AgI (Fm-3m), +0.8% biaxial strain in the (001) plane by GFN1-xTB (tight binding) → volume 29.2 Å^3/atom; vs expt.: unstrained AgI (P6mm): volume 34.45 Å³/atom (diffraction)
ordered Mg0.5Cd0.5Se (R3m, no. 160), on the lattice of MgZnSe2 by HSE06@PBE → calculated Eg^dir 2.530 eV
Zn2SSe (Cm) by vdW-DF-cx → volume 21.0 Å^3/atom
AlB2N2P (Cm, no. 8) by GGA-PBEsol → calculated energy band gap 0.00 eV